First-principles data

With r2SCAN+rVV10, we obtain for InS (indium(II) sulfide) in No. 164 an atomic volume of 26.3 Å³/atom. Experimentally, InS (Pnnm) has a volume of 23.29 Å³/atom (diffraction). Calculations on Cs3WO3N in No. 198 with r2SCAN yield an atomic volume of 25.0 Å³/atom.